{"compound": "Si2 Ta1", "space_group": "P3112", "system": "substitutional arsenic on the silicon site, site fraction 1/18", "method": "r2SCAN", "DOS near EF (about ±0.4 eV) [states/eV per atom]": 0.282}
{"compound": "Nb2SSeTe2", "space_group": "P3m1", "system": "neutral Se vacancy, 24-atom cell", "method": "HSE06+D3(BJ)", "remark": "doubtful: the cells may differ in a second way, such as a distortion that only some of them made, so their differences needn't come from the stated change", "DOS near EF (about ±0.4 eV) [states/eV per atom]": 0.374}
{"compound": "Au8 Ca3 Si3", "space_group": "P-1", "system": "substitutional palladium on the gold site (site 4 of 4), site fraction 1/16", "method": "PBEsol", "DOS near EF (about ±0.4 eV) [states/eV per atom]": 0.369}
{"compound": "Au2 Mg1 Sc1", "space_group": "Fm-3m", "method": "HSE06", "DOS near EF (about ±0.4 eV) [states/eV per atom]": 0.431}
{"compound": "Sb2 Sn1 Zr5", "space_group": "C2/c", "system": "substitutional indium on the tin site, site fraction 1/4", "method": "HSE06", "DOS near EF (about ±0.4 eV) [states/eV per atom]": 0.578}
{"compound": "Al2 Pd1", "space_group": "Fm-3m", "system": "substitutional lead on the aluminum site, Pb doping level: 6.25%", "method": "HSE06", "DOS near EF (about ±0.4 eV) [states/eV per atom]": 0.334}
{"compound": "C6 Nb3 V2 W1", "space_group": "Pm", "system": "substitutional molybdenum on the niobium site (site 3 of 3), site fraction 1/6", "method": "r2SCAN+SOC", "DOS near EF (about ±0.4 eV) [states/eV per atom]": 0.428}
{"compound": "CaYIr4", "space_group": "F-43m", "system": "neutral B interstitial, 24-atom cell", "method": "HSE06", "DOS near EF (about ±0.4 eV) [states/eV per atom]": 0.500}
{"compound": "Y8Si3Te3Se", "space_group": "R-3m", "system": "neutral Y vacancy (6-fold site), 30-atom cell", "method": "r2SCAN", "DOS near EF (about ±0.4 eV) [states/eV per atom]": 0.410}
{"compound": "Ba2 Mo1 O6 Y1", "space_group": "Fm-3m", "system": "substitutional lanthanum on the yttrium site, site fraction 1/4", "method": "HSE06", "DOS near EF (about ±0.4 eV) [states/eV per atom]": 0.312}
{"compound": "Au8 Ca2 Sn1", "space_group": "P-1", "system": "neutral calcium monovacancy, calculated in a cell of 33 atoms", "method": "PBEsol", "DOS near EF (about ±0.4 eV) [states/eV per atom]": 0.338}
{"compound": "Cu1 In5 Ni6", "space_group": "P-6m2", "system": "substitutional palladium on the nickel site, site fraction 1/18", "method": "r2SCAN", "DOS near EF (about ±0.4 eV) [states/eV per atom]": 0.519}
{"compound": "Al2 O9 Sr3 Ti1", "space_group": "P-3m1", "system": "neutral oxygen monovacancy (next to 2 Al), calculated in a cell of 45 atoms", "method": "r2SCAN", "DOS near EF (about ±0.4 eV) [states/eV per atom]": 0.425}
{"compound": "Ge5 Sn3", "space_group": "Cm", "system": "neutral tin monovacancy (site 3 of 3), calculated in a cell of 32 atoms", "method": "mBEEF", "DOS near EF (about ±0.4 eV) [states/eV per atom]": 0.159}
{"compound": "C1 Ti2", "space_group": "I41/amd", "system": "substitutional sodium on the titanium site, site fraction 1/16", "method": "r2SCAN", "DOS near EF (about ±0.4 eV) [states/eV per atom]": 0.584}
{"compound": "Ag14 In1 Sn1", "space_group": "P4/mmm", "method": "HSEsol", "DOS near EF (about ±0.4 eV) [states/eV per atom]": 0.249}
{"compound": "permingeatite (Cu3SbSe4)", "method": "r2SCAN+D3(BJ)-ATM", "DOS near EF (about ±0.4 eV) [states/eV per atom]": 0.316}
{"compound": "Ca2Ag4ZnGa3", "space_group": "C222", "system": "In substituting for Ga (4-fold site), 1 in 9", "method": "BEEF-vdW", "DOS near EF (about ±0.4 eV) [states/eV per atom]": 0.474}
{"compound": "Ba2AgAu4Sb3", "space_group": "C222", "system": "Pt substituting for Au (site 3 of 3), 1 in 12", "method": "r2SCAN", "DOS near EF (about ±0.4 eV) [states/eV per atom]": 0.293}
{"compound": "Cr3 Hf1 N7 Ti3", "space_group": "I4mm", "method": "MGGAC", "remark": "not the ground state", "DOS near EF (about ±0.4 eV) [states/eV per atom]": 0.309, "spin polarization near the Fermi level [%]": -4.85, "largest local magnetic moment (spin contribution) [μB]": 2.732}
{"compound": "In1 N3 Sc4", "space_group": "P63/mmc", "system": "neutral interstitial scandium, calculated in a cell of 48 atoms", "method": "r2SCAN+SOC", "DOS near EF (about ±0.4 eV) [states/eV per atom]": 0.279}
{"compound": "Al2 Mg6 Sr1", "space_group": "P4/mmm", "method": "HSE12", "DOS near EF (about ±0.4 eV) [states/eV per atom]": 0.299}
{"compound": "Ca2 Se4 Sr1 Y1", "space_group": "P2/m", "system": "neutral yttrium on the calcium site (site 1 of 2), calculated in a cell of 32 atoms", "method": "r2SCAN", "DOS near EF (about ±0.4 eV) [states/eV per atom]": 0.275}
{"compound": "Ni9 Sc2 V1", "space_group": "P4/mmm", "method": "HSE06", "DOS near EF (about ±0.4 eV) [states/eV per atom]": 0.322}
{"compound": "Y6CoCu5", "space_group": "Immm", "method": "LDA", "DOS near EF (about ±0.4 eV) [states/eV per atom]": 0.737}
{"compound": "Mg3 Sn1 Zn8", "space_group": "P3m1", "method": "PBEsol", "DOS near EF (about ±0.4 eV) [states/eV per atom]": 0.291}
{"compound": "Ni3 Ru5", "space_group": "P-6m2", "method": "SCAN", "DOS near EF (about ±0.4 eV) [states/eV per atom]": 1.113}
{"compound": "Ge1 Sn1 V1", "space_group": "P3212", "method": "BLYP", "DOS near EF (about ±0.4 eV) [states/eV per atom]": 0.649, "spin polarization near the Fermi level [%]": 7.20, "largest local magnetic moment (spin contribution) [μB]": 0.323}
{"compound": "Co", "space_group": "Fm-3m", "method": "PBEsol", "DOS near EF (about ±0.4 eV) [states/eV per atom]": 1.115, "spin polarization near the Fermi level [%]": -63.32, "largest local magnetic moment (spin contribution) [μB]": 1.682, "observed": "Co (cubic close-packed (fcc), nanocrystalline, Fm-3m): ordered moment = 1.8 μB (film, 21.6 nm, for Co, 300 K, SQUID magnetometry)"}
{"compound": "Hf2Ti5N7", "space_group": "R-3m", "method": "r2SCAN", "DOS near EF (about ±0.4 eV) [states/eV per atom]": 0.388}
{"compound": "Cr2 Pt1 W1", "space_group": "Ama2", "method": "r2SCAN", "DOS near EF (about ±0.4 eV) [states/eV per atom]": 0.816, "spin polarization near the Fermi level [%]": 6.69, "largest local magnetic moment (spin contribution) [μB]": 1.720}
{"compound": "Ga1 Mg1 O4 V1", "space_group": "Imma", "method": "v2-sregTM", "DOS near EF (about ±0.4 eV) [states/eV per atom]": 0.270, "spin polarization near the Fermi level [%]": 98.85, "largest local magnetic moment (spin contribution) [μB]": 1.786}